rock-salt yttrium antimonide / r2SCAN meta-GGA / volume 30.0 Å³/atom [measured: volume = 29.28 Å³/atom (diffraction)]
ilmenite-type manganese metagermanate, +2% [0001] uniaxial strain / PET-OMat-S (machine-learned potential) / volume 11.1 Å³/atom [measured: unstrained MnGeO3 (Pbca): volume = 12.20 Å³/atom (diffraction)]
WHfO<sub>5</sub> (space group C2), biaxially strained by +2.4% in the (100) plane / MACE-MPA-0 (machine-learned potential) / volume 13.1 Å³/atom
Ga5As3Sb2 (space group R3m), at 6 GPa / PET-OMAD-S (machine-learned potential) / volume 22.9 Å³/atom